Compound & Symmetry & System & Method & Remark & Average volume per atom [Å³/atom] & lab value \\
\hline
Zn₃SSeTe & Imm2 & - & MACE-MPA-0 (machine-learned potential) & - & 24 & - \\
α-zinc pyrovanadate & - & - & DFT (PBEsol) & - & 13 & Zn2V2O7 (C2/m): volume = 12.71 Å³/atom (diffraction) \\
NiNb₂S₄Se₂ & C2/m & - & r2SCAN+D3(BJ) & - & 20 & - \\
CaZnGe & P6₃/mmc & - & DFT-LDA & - & 20 & - \\
WP & I41md & - & r2SCAN meta-GGA & - & 14 & WP (Pnma): volume = 14.39 Å³/atom (diffraction) \\
Ta₄W₅ & P3̄m1 & - & HSE06 hybrid DFT & - & 17 & - \\
ordered TiMo₀.₅W₀.₅Ag₃Al₃ & Fmmm & under uniaxial strain of +1.2% in the [010] direction & r2SCAN meta-GGA & doubtful: it relaxed to a cell whose proportions differ from the given one's by over 8% & 16 & - \\
UAsTe & I4/mmm & - & r2SCAN meta-GGA & - & 26 & volume = 24.79 Å³/atom (diffraction) \\
BeAg₂GeS₄ & I4̄ & - & SOGGA & - & 19 & - \\
TiNiAl₄ & P2/c & - & r2SCAN meta-GGA & - & 15 & - \\
Ba₂AuAg₃Sn₄ & P4̄m2 & - & PET-OMAD-S (machine-learned potential) & - & 26 & - \\
AuBiTe & C2/c & under biaxial strain of +0.8% in the (001) plane & r2SCAN+D3(BJ)-ATM & - & 29 & - \\